Simulation summary

Compound; Symmetry; System; measured; Method; Calculated E_g^dir [eV]
CaF2; Fm-3m; +2.25% shear strain between [001] and [110]; unstrained CaF2 (Fm-3m): smallest direct gap = 12.1 eV (far-UV reflectance); GW (G₀W₀@PBE); 10.90
InGa2P3; P3m1; -3% uniaxial strain along [0001], other dimensions held; -; HSE06@PBE; 1.827